Calculated properties

| formula | space group | case | functional | remark | result | observed |
|---|---|---|---|---|---|---|
| PbGaNi<sub>2</sub>Fe<sub>4</sub> | P-4m2, No. 115 | - | SevenNet-l3i5 (machine-learned potential) | - | volume 13.0 Å³/atom | - |
| TiSc<sub>4</sub>Se<sub>3</sub> | Cmmm, No. 65 | - | PBEsol+SOC | not the ground state | density of states within about 0.2 eV of the Fermi level 0.780 states/eV per atom; largest spin moment on one atom 1.522 μB; largest orbital moment on one atom, in size 0.018 μB | - |
| Pd<sub>5</sub>Ag<sub>3</sub> | C2/m, No. 12 | C2/m site ordering, fraction of unlike pairs = 54% | r²SCAN | doubtful: the average over energy may be far from the value at the Fermi level itself, and can even change the other way | density of states within about 0.2 eV of the Fermi level 0.780 states/eV per atom | - |
| NbAlCa<sub>2</sub>O<sub>6</sub> | Fm-3m, No. 225 | - | r²SCAN | - | volume 11.3 Å³/atom | - |
| Ni<sub>2</sub>AgIO<sub>6</sub> | R3, No. 146 | -1% isotropic strain within the (0001) plane | HISS | not the ground state | largest spin moment on one atom 1.799 μB; energy relative to the unstrained cell 2.099 meV/atom; mean in-plane stress, positive in tension -2.958 GPa | - |
| MgIr<sub>2</sub>Sc<sub>4</sub> | R-3m, No. 166 | - | PBEsol | - | volume 19.3 Å³/atom | - |
| weberite-type NbLa<sub>3</sub>O<sub>7</sub> | Pnma, No. 62 | - | MACE-MPA-0+D3(BJ) (machine-learned potential) | - | shear modulus (Hill average) 57.89 GPa; Young's modulus (Hill average) 147.1 GPa; Poisson's ratio (Hill average) 0.271; longitudinal speed of sound in a polycrystal 5.438 km/s; transverse speed of sound in a polycrystal 3.049 km/s; elastic Debye temperature 409.0 K | Poisson's ratio = 0.267 (polycrystal, 97.3% dense, ultrasonic pulse-echo) |
| NiCo<sub>3</sub>Ru<sub>2</sub> | Pm, No. 6 | - | PET-OMat-S (machine-learned potential) | without LO-TO splitting | top optical phonon 280 cm-1 | - |